PBEsol run on LaTiNO2 (Pmma, #51) finished: E_f = -2.81 eV per atom
vdW-DF run on PbHg3SSe3 (P3m1, #156) finished: E_f = -0.33 eV per atom
HSE06 run on Mn3As2O8 (P-1, #2) (remark: not the ground state) finished: E_f = -1.68 eV per atom; vs lab value: Mn3As2O8 (phase not stated): formation enthalpy -1.8865 eV/atom (single crystal, 298.15 K)
N12 run on C2H4N2NiO4 (P2_1/c, #14) (remark: not the ground state; doubtful: it includes the strain energy of another functional's geometry) finished: E_f = -0.74 eV per atom
PBEsol run on NbMo2Pt2Ge6 (Cm) finished: E_f = -0.18 eV per atom
SevenNet-0+D3(BJ) (machine-learned potential) run on BiSeBr (P21/m) (remark: doubtful: it relaxed to a cell whose proportions differ from the given one's by over 8%) finished: E_f = -0.70 eV per atom
PBEsol run on Mo2IrCo5 (Amm2, #38) finished: E_f = -0.14 eV per atom
RPA@r²SCAN run on TiNi2Ga (P4/mmm, #123) finished: E_f = -0.42 eV per atom; vs lab value: TiNi2Ga (Fm-3m): formation enthalpy -0.441 eV per atom (give or take 0.023, by high-temperature direct reaction calorimetry)
RPA@r²SCAN run on YHfPt2 (P4/mmm, #123) finished: E_f = -1.12 eV per atom
SCAN run on B5PAs4 (R3m, #160) finished: E_f = -0.17 eV per atom
HSE06 run on SnSi3O6 (R3) (remark: doubtful: it includes the strain energy of another functional's geometry) finished: E_f = -1.74 eV per atom
rMS-RPBEl run on PbLa2Nb2O9 (I4/mmm, #139) (remark: doubtful: it includes the strain energy of another functional's geometry) finished: E_f = -2.62 eV per atom
PBEsol run on Hf2MnNi2 (Immm) finished: E_f = -0.32 eV per atom
mBEEF run on Sn2Te (Cmcm, #63) (remark: doubtful: it includes the strain energy of another functional's geometry) finished: E_f = -0.05 eV per atom
HSE06 run on WIr4Ag3 (I4/mmm, #139) finished: E_f = 0.39 eV per atom
rMS-RPBEl run on Ta5Rh4Co (P4/mmm) (remark: doubtful: it includes the strain energy of another functional's geometry) finished: E_f = -0.42 eV per atom